DFT results

Task: estimate the HISS result for barium metaniobate (BaNb$_2$O$_6$) [Pbam].
Answer: calculated direct band gap 5.495 eV, G$_{Hill}$ 67.27 GPa, E$_{VRH}$ 173.6 GPa, ν$_H$ 0.290, isotropic aggregate V$_P$ 6.338 km/s and transverse wave speed c$_T$ in a polycrystalline solid 3.444 km/s
In the lab, BaNb2O6 (C2221) shows a band gap of 3.84 eV (powder, diffuse reflectance).

Task: estimate the HISS result for K3La3S3Te2Se [Cm].
Answer: calculated direct band gap 3.238 eV